DFT results

Task: estimate the r2SCAN result for Au substituting for In in wurtzite InAs (P63mc) (1 in 18).
Answer: a 4.286 angstrom, unit cell dimension c 7.098 angstrom, average distance from the dopant site to its 4 nearest neighbors 2.533 angstrom and lattice volume change on a per-atom basis -0.878 %

Task: estimate the r2SCAN result for Sr2CuSb (I4/mmm).
Answer: a 5.556 angstrom, unit cell dimension c 7.825 angstrom, calculated density 4.958 g/cc, mean nearest-neighbour distance 3.398 angstrom and mean separation ⟨d⟩ between strontium and its 8 closest neighbors 3.398 angstrom

Task: estimate the r2SCAN result for monoclinic ordered Hf0.25Ti0.75Ge0.5Si1.5 (C2).
Answer: a 4.906 angstrom, unit-cell edge length b 8.437 angstrom and unit cell dimension c 8.674 angstrom

Experimentally, KH2PO4 (Fdd2) has a = 10.44, b = 10.53, c = 6.9 Å (diffraction, on the paper's own axes).
Task: estimate the HSE06 result for ferroelectric KDP (KH2PO4).
Answer: a 10.63 angstrom, unit-cell edge length b 10.74 angstrom and unit cell dimension c 7.025 angstrom

Q: What does PBEsol give for Cs2Ag2TiTe4 (P2)?
A: The a is 6.462 angstrom, the unit-cell edge length b is 6.443 angstrom, the unit cell dimension c is 8.128 angstrom, the calculated density is 5.560 g/cc, the mean nearest-neighbour distance is 2.926 angstrom and the mean separation ⟨d⟩ between silver and its 4 closest neighbors is 2.772 angstrom.

Q: What does r2SCAN give for Sc3IrO (Cmcm)?
A: The a is 3.301 angstrom, the unit-cell edge length b is 11.52 angstrom and the unit cell dimension c is 8.480 angstrom.

Q: What does HSE06 give for F(O) (site 2 of 4) in monoclinic TeSO4 (Cc) (substitution level 1/16)?
A: The a is 8.109 angstrom, the unit-cell edge length b is 12.51 angstrom, the unit cell dimension c is 4.524 angstrom, the mean distance between the dopant and the closest atom is 1.894 angstrom and the lattice volume change on a per-atom basis is 3.874 %.

Task: estimate the HSE06 result for Ta substituting for Mg in MgSiO3 post-perovskite (Cmcm) (1 in 12).
Answer: a 2.683 angstrom, unit-cell edge length b 9.249 angstrom, unit cell dimension c 6.653 angstrom, average distance from the dopant site to its 8 nearest neighbors 2.269 angstrom and lattice volume change on a per-atom basis 2.079 %

Q: What does r2SCAN give for Sr(Ca) in triclinic CaGe2O5 (substitution level 1/4)?
A: The a is 5.465 angstrom, the unit-cell edge length b is 5.561 angstrom, the unit cell dimension c is 6.893 angstrom, the average distance from the dopant site to its 8 nearest neighbors is 2.560 angstrom and the lattice volume change on a per-atom basis is 1.522 %.

Q: What does r2SCAN give for tetragonal Ca2RhIr3Sn4 (P-4m2)?
A: The a is 4.423 angstrom and the unit cell dimension c is 10.96 angstrom.

Task: estimate the r2SCAN result for Pb(Sb) in hexagonal Y5Sb3 (P63/mcm) (substitution level 1/12).
Answer: a 8.985 angstrom, unit cell dimension c 6.364 angstrom, average distance from the dopant site to its 11 nearest neighbors 3.336 angstrom and lattice volume change on a per-atom basis 0.524 %

Q: What does r2SCAN give for Si(Al) (7-fold site) in orthorhombic SrCu2Al3 (Cmcm) (substitution level 1/12)?
A: The a is 10.49 angstrom, the unit-cell edge length b is 8.100 angstrom, the unit cell dimension c is 5.112 angstrom, the average distance from the dopant site to its 7 nearest neighbors is 2.588 angstrom and the lattice volume change on a per-atom basis is -1.041 %.

Task: estimate the rVV10 result for a substitutional rhenium impurity at the tin site in 4H-tin disulfide (#186) (1 in 8).
Answer: a 3.749 angstrom, unit cell dimension c 11.44 angstrom, average distance from the dopant site to its 6 nearest neighbors 2.423 angstrom and lattice volume change on a per-atom basis -1.950 %

In experiments on Cs2AgBiCl6 (Fm-3m), a = 10.793 Å (cubic double perovskite, single crystal, 298 K, single-crystal X-ray diffraction).
Task: estimate the r2SCAN result for Cs2AgBiCl6 double perovskite (Fm-3m).
Answer: a 10.80 angstrom

Task: estimate the r²SCAN+D3(BJ) result for Bi2InSb3Te9 (P3m1).
Answer: a 4.319 angstrom and unit cell dimension c 30.91 angstrom

Q: What does r2SCAN give for Cu(Ru) (site 3 of 3) in tetragonal Ca2Ru3CoB4 (P-4m2) (substitution level 1/12)?
A: The a is 3.850 angstrom, the unit cell dimension c is 9.864 angstrom, the average distance from the dopant site to its 4 nearest neighbors is 2.128 angstrom and the lattice volume change on a per-atom basis is -1.437 %.

Task: estimate the r2SCAN result for Nb(Mo) in D019 MoIr3 (x_Nb = 25%).
Answer: a 5.513 angstrom, unit cell dimension c 4.403 angstrom, average distance from the dopant site to its 12 nearest neighbors 2.748 angstrom and lattice volume change on a per-atom basis 0.720 %

Task: estimate the r2SCAN result for Pt substituting for Be in BeTe (F-43m) (1 in 16).
Answer: a 5.682 angstrom, average distance from the dopant site to its 4 nearest neighbors 2.612 angstrom and lattice volume change on a per-atom basis 1.324 %

Task: estimate the r2SCAN result for SrCo2Ga2 (I4/mmm).
Answer: a 4.170 angstrom and unit cell dimension c 10.29 angstrom

Experiment gives MgSe (phase not stated) a density of 4.21 g/cm³.
Q: What does HSE06 give for monoclinic MgSe (Cm)?
A: The a is 7.300 angstrom, the unit-cell edge length b is 4.214 angstrom, the unit cell dimension c is 10.52 angstrom, the calculated density is 3.267 g/cc, the mean nearest-neighbour distance is 2.573 angstrom and the mean separation ⟨d⟩ between selenium and its 4 closest neighbors is 2.574 angstrom.

In the lab, Rb2H2SeO2Cl4 (Cmc21) shows a = 10.342, b = 10.124, c = 9.158 Å (296 K, diffraction, on the paper's own axes).
Task: estimate the PBEsol result for orthorhombic Rb2H2SeO2Cl4 (Cmc21).
Answer: a 10.44 angstrom, unit-cell edge length b 9.757 angstrom and unit cell dimension c 9.222 angstrom

Q: What does r²SCAN+D3(BJ) give for triclinic Bi2Sb4Se3Te6 (P1)?
A: The a is 4.227 angstrom, the unit-cell edge length b is 10.51 angstrom and the unit cell dimension c is 11.21 angstrom.

Q: What does r2SCAN give for Zr(Sc) in orthorhombic NaScP2S6 (Fdd2) (substitution level 1/4)?
A: The a is 8.242 angstrom, the unit-cell edge length b is 11.27 angstrom, the unit cell dimension c is 21.88 angstrom, the average distance from the dopant site to its 6 nearest neighbors is 2.621 angstrom and the lattice volume change on a per-atom basis is 0.120 %.

Q: What does r2SCAN give for triclinic Pb3CdSn2Se6 (P1)?
A: The a is 4.277 angstrom, the unit-cell edge length b is 7.463 angstrom and the unit cell dimension c is 11.35 angstrom.